DFT results

ceria (CeO₂) (space group Fm-3m) | BEEF-vdW | V/N 13.9 A^3/atom [expt.: volume = 13.18 Å³/atom (298 K, diffraction)]